DFT results

[SevenNet-0 (machine-learned potential)] FeCr2S4 (C2/m), -1.6% (001) biaxial strain: volume = 13.5 Å³ per atom [measured: unstrained FeCr2S4 (Fd-3m): volume 17.83 Å³/atom (diffraction)]
[PET-OMAD-S+D3(BJ) (machine-learned potential)] InGaAl2N4 (R-3m), -2% uniaxial strain along [0001]: energy relative to the unstrained cell = 6.684 meV/atom, uniaxial stress, positive in tension = -11.29 GPa
[r2SCAN meta-GGA] MgCdZn2S4 (Amm2): volume = 21.7 Å³ per atom
[B1WC] BaAs2B2O7 (R32), lattice fixed to that of BaSb2B2O7: computed smallest direct gap = 5.457 eV
[GGA-PBEsol] Co4Si (I4/m), uniaxial strain ε = -1% along [001]: lowest optical phonon at the zone centre (negative if imaginary) = 193.2 cm⁻¹
[GGA-PBEsol] ZnAl4As4Se (R3m): energy of formation = -0.48 eV per atom
[MACE-MPA-0 (machine-learned potential)] LiBaAlSb2 (I-4m2): lowest optical phonon at the zone centre (negative if imaginary) = 58.29 cm⁻¹
[TASK] MgBe3P2N6 (P1): computed band gap = 6.13 eV
[GGA-PBEsol] fluorite-type SnO2: energy of formation = -1.51 eV per atom [measured: SnO2 (tetragonal, P42/mnm): formation enthalpy -580.7 kJ/mol (298 K)]
[vdW-DF3-opt2] YNi3Cu2 (P6/mmm), +1.5% (0001) biaxial strain: volume = 13.9 Å³ per atom
[r2SCAN+SOC] MoB2 (Pmmn): energy of formation = -0.35 eV per atom [measured: MoB2 (hexagonal, P6/mmm): formation enthalpy -96.3 kJ/mol (298 K)]
[r2SCAN meta-GGA] L12 Cu3Al (Pm-3m): lattice constant a = 3.643 Å, density = 7.477 g/cm³, mean distance to the nearest neighbour = 2.576 Å
[GGA-PBEsol] BaMg4Sn2Si (P4/mmm): volume = 25.7 Å³ per atom
[r2SCAN meta-GGA] Cd4SSe2Te (P2/m): density = 6.745 g/cm³, mean distance to the nearest neighbour = 2.839 Å, lattice constant a = 7.031 Å, lattice constant b = 4.047 Å, lattice constant c = 7.035 Å, β of the conventional cell = 109.3 °
[HSE06 hybrid DFT] YSn (P21/m): volume = 27.4 Å³ per atom
[GGA-PBEsol] Mg3ZnO4 (Pm-3m): volume = 9.4 Å³ per atom